DFT results

r²SCAN predicts that RhCoAgF6 [P312, no. 149] has an a of 5.350 angstrom, a unit-cell parameter c of 5.075 angstrom, a ρ of 5.065 g cm⁻³ and an average nearest-neighbour interatomic distance of 2.049 angstrom.

r²SCAN gives AlK2F6 [P-3m1, no. 164] (P = 10 GPa) an a of 5.345 angstrom, a unit-cell parameter c of 4.179 angstrom, a ρ of 3.521 g cm⁻³, an average nearest-neighbour interatomic distance of 1.955 angstrom, a minimum distance from F to its nearest neighbors of 1.778 angstrom and a distance from F to its farthest first-shell neighbor of 1.778 angstrom.

r²SCAN gives Pb5SnSe5Te [P2/m, no. 10] (P = 3 GPa) an a of 7.471 angstrom, a unit-cell parameter b of 4.315 angstrom, a unit-cell parameter c of 10.57 angstrom, a ρ of 8.170 g cm⁻³, an average nearest-neighbour interatomic distance of 3.018 angstrom and a mean distance d_avg of the 6 nearest atoms from the Pb site of 3.067 angstrom.

r2SCAN+rVV10 predicts that PdSnSe4 [C2/m] (started as C2/m) has an a of 11.62 angstrom, a unit-cell parameter b of 3.783 angstrom, a unit-cell parameter c of 6.480 angstrom, a ρ of 6.417 g cm⁻³, an average nearest-neighbour interatomic distance of 2.555 angstrom and a cell angle beta (conventional cell) of 100.7 degrees.

r²SCAN gives AlCu3Mn4 [Immm, no. 71] (P = 6 GPa) an a of 3.948 angstrom, a unit-cell parameter b of 4.002 angstrom, a unit-cell parameter c of 11.15 angstrom, a ρ of 8.245 g cm⁻³, an average nearest-neighbour interatomic distance of 2.333 angstrom and a minimum distance from Mn to its nearest neighbors of 2.274 angstrom.

r²SCAN predicts that Sn3Cu6AuNi2 [Imm2, no. 44] (P = 20 GPa) has an a of 3.743 angstrom, a unit-cell parameter b of 3.743 angstrom, a unit-cell parameter c of 21.84 angstrom, a ρ of 11.42 g cm⁻³, an average nearest-neighbour interatomic distance of 2.572 angstrom and a mean distance d_avg of the 12 nearest atoms from the Au site of 2.678 angstrom.

r²SCAN gives Nb4TaHfB8 [C2/m, no. 12] (+1.5% (001) biaxial strain) an a of 4.650 angstrom, a unit-cell parameter b of 14.32 angstrom, a unit-cell parameter c of 4.556 angstrom, a ρ of 8.960 g cm⁻³, an average nearest-neighbour interatomic distance of 2.094 angstrom and a minimum distance from Ta to its nearest neighbors of 2.458 angstrom.

r2SCAN+rVV10 predicts that Zr5Se8Te2 [P3m1] (-3% biaxial strain in the (0001) plane) has an a of 3.712 angstrom, a unit-cell parameter c of 32.13 angstrom, a ρ of 5.818 g cm⁻³, an average nearest-neighbour interatomic distance of 2.700 angstrom, a minimum distance from Se to its nearest neighbors of 2.651 angstrom and a distance from Se to its farthest first-shell neighbor of 2.681 angstrom.

r2SCAN+D3(BJ) predicts that C8H8Br4 [P21/c, no. 14] (P = 1.5 GPa) has an a of 6.356 angstrom, a unit-cell parameter b of 12.01 angstrom, a unit-cell parameter c of 7.859 angstrom, a ρ of 2.941 g cm⁻³, an average nearest-neighbour interatomic distance of 1.299 angstrom and a minimum distance from C to its nearest neighbors of 1.086 angstrom. Experiment gives C8H8Br4 (P21/c) a = 6.603 Å (173 K, X-ray diffraction, on the paper's own axes).

GGA-PBEsol predicts that GaZnAu6 [Fmmm, no. 69] has an a of 6.036 angstrom, a unit-cell parameter b of 6.445 angstrom, a unit-cell parameter c of 13.46 angstrom, a ρ of 16.71 g cm⁻³ and an average nearest-neighbour interatomic distance of 2.732 angstrom.

GGA-PBEsol gives FeUS3 [Cmcm, no. 63] an a of 3.629 angstrom, a unit-cell parameter b of 10.35 angstrom, a unit-cell parameter c of 8.433 angstrom, a ρ of 8.177 g cm⁻³ and an average nearest-neighbour interatomic distance of 2.364 angstrom.

r2SCAN+D3(BJ) gives Pt3TiS4Se4 [P3m1, no. 156] (P = 1 GPa) an a of 3.603 angstrom, a unit-cell parameter c of 21.02 angstrom, a ρ of 7.570 g cm⁻³, an average nearest-neighbour interatomic distance of 2.457 angstrom and a mean distance d_avg of the 6 nearest atoms from the Ti site of 2.465 angstrom.

r²SCAN gives cubic Laves phase Co2Ti an a of 6.580 angstrom, a ρ of 7.727 g cm⁻³ and an average nearest-neighbour interatomic distance of 2.460 angstrom. In experiments on Co2Ti (Fd-3m), a = 6.704 Å (cubic).

GGA-PBEsol predicts that ordered Hf0.5Zr0.5O2 [P-4m2, no. 115] (-1.2% (001) biaxial strain) has an a of 3.526 angstrom, a unit-cell parameter c of 5.182 angstrom, a ρ of 8.599 g cm⁻³, an average nearest-neighbour interatomic distance of 2.055 angstrom, a minimum distance from Zr to its nearest neighbors of 2.061 angstrom and a distance from Zr to its farthest first-shell neighbor of 2.061 angstrom.

GGA-PBEsol predicts that Sn6AgPt [R-3, no. 148] has an a of 6.575 angstrom, a unit-cell parameter c of 15.71 angstrom, a ρ of 8.598 g cm⁻³ and an average nearest-neighbour interatomic distance of 2.681 angstrom.

r²SCAN predicts that ordered CdSe0.5S0.25Te0.25 [Cm, no. 8] has an a of 16.15 angstrom, a unit-cell parameter b of 4.375 angstrom, a unit-cell parameter c of 7.559 angstrom, a ρ of 5.398 g cm⁻³ and an average nearest-neighbour interatomic distance of 2.629 angstrom.

r²SCAN gives WAg2Ni2 [C2/m] an a of 8.720 angstrom, a unit-cell parameter c of 6.526 angstrom, a ρ of 12.10 g cm⁻³, an average nearest-neighbour interatomic distance of 2.516 angstrom, a cell angle beta (conventional cell) of 131.2 degrees and a minimum distance from W to its nearest neighbors of 2.469 angstrom.

r²SCAN predicts that Ga4Al4Sb5As3 [P3m1] has an a of 4.214 angstrom, a unit-cell parameter c of 27.80 angstrom, a ρ of 4.739 g cm⁻³, an average nearest-neighbour interatomic distance of 2.559 angstrom, a minimum distance from As to its nearest neighbors of 2.470 angstrom and a distance from As to its farthest first-shell neighbor of 2.548 angstrom.

r²SCAN predicts that Si2GeC3 [Cm, no. 8] (+0.8% (100) biaxial strain) has an a of 31.16 angstrom, a unit-cell parameter b of 3.153 angstrom, a unit-cell parameter c of 5.459 angstrom, a ρ of 4.146 g cm⁻³, an average nearest-neighbour interatomic distance of 1.902 angstrom and a minimum distance from Ge to its nearest neighbors of 1.945 angstrom.

GGA-PBEsol gives Pd4Pt2Cu2Fe [Imm2, no. 44] an a of 3.823 angstrom, a unit-cell parameter b of 8.084 angstrom, a unit-cell parameter c of 8.007 angstrom, a ρ of 13.40 g cm⁻³ and an average nearest-neighbour interatomic distance of 2.612 angstrom.

r2SCAN+D3(BJ) predicts that 4H-stannic sulfide (P = 2 GPa) has an a of 3.632 angstrom, a unit-cell parameter c of 11.41 angstrom, a ρ of 4.658 g cm⁻³, an average nearest-neighbour interatomic distance of 2.556 angstrom, a minimum distance from Sn to its nearest neighbors of 2.555 angstrom and a distance from Sn to its farthest first-shell neighbor of 2.557 angstrom. In experiments on SnS2 (berndtite-4H, P63mc) at ambient pressure, a = 3.65, c = 11.8 Å. In experiments on SnS2 (hexagonal, P-3m1) at ambient pressure, the density is 4.5 g/cm³.

r²SCAN gives AgLa2Si [Fm-3m, no. 225] an a of 7.529 angstrom, a ρ of 6.440 g cm⁻³ and an average nearest-neighbour interatomic distance of 3.260 angstrom.

GGA-PBEsol predicts that Al4SnFe7 [P-3m1, no. 164] has an a of 4.083 angstrom, a unit-cell parameter c of 10.32 angstrom, a ρ of 6.880 g cm⁻³ and an average nearest-neighbour interatomic distance of 2.427 angstrom.

HSE06 predicts that Nb2SbO7F [Cmmm, no. 65] has an a of 6.422 angstrom, a unit-cell parameter b of 10.70 angstrom, a unit-cell parameter c of 3.801 angstrom, a ρ of 5.577 g cm⁻³, an average nearest-neighbour interatomic distance of 1.955 angstrom and a minimum distance from F to its nearest neighbors of 2.099 angstrom.